We ran DFT (r2SCAN) on Th₂(CN₂)N₂ [No. 164] and found that its volume is 16.4 Å³ per atom.

When SrAlSi [No. 187] is calculated with DFT (r2SCAN), the volume is 24.9 Å³ per atom.

When rhombohedral rubidium germanium iodide is calculated with DFT (r2SCAN), the net moment is 0.00 μB per atom.

We ran r²SCAN+U on RbCr2O4 [P21/m] and found that its energy of formation is -2.18 eV per atom.

We ran r²SCAN+rVV10 on NaSi₂B₁₂O₅ [No. 12] and found that its theoretical band gap is 2.99 eV.

We ran DFT (r2SCAN) on HfVNiB6 [Pmma] and found that its energy of formation is -0.62 eV per atom.

When MoNiP [No. 189] is calculated with DFT (r2SCAN), the net moment is 0.00 μB per atom.

As measured, AgAsSe2 (R-3m) has a volume of 22.54 Å³/atom (diffraction). When AgAsSe₂ [No. 14] is calculated with DFT (r2SCAN), the volume is 23.8 Å³ per atom.

We ran r²SCAN linear response, mean field on barium nickel fluoride [No. 36] and found that its mean-field Néel temperature by linear response is 173 K.

When AcAuNb₂O₇ [No. 123] is calculated with DFT (r2SCAN), the volume is 16.9 Å³ per atom.

When FeTaO4 [P2/c] is calculated with DFT (PBE), the volume is 12.7 Å³ per atom.

When NaLiB₂O₄ [No. 146] is calculated with r²SCAN+rVV10, the volume is 9.6 Å³ per atom.

We ran r²SCAN+rVV10 on RbKTe [No. 194] and found that its net moment is 0.00 μB per atom.

When ReFeAl₄ [No. 22] is calculated with DFT (r2SCAN), the theoretical band gap is 0.00 eV.

When Ti₆AlGe [No. 38] is calculated with DFT (r2SCAN), the density is 4.80 g/cm³, the energy above competing phases is 98 meV/atom, the cohesive energy is 4.75 eV/atom and the states at Fermi level is 1.05 per eV per atom.

When Mg6Zr4As5Se5 [P-3m1] is calculated with r²SCAN+rVV10, the volume is 20.4 Å³ per atom.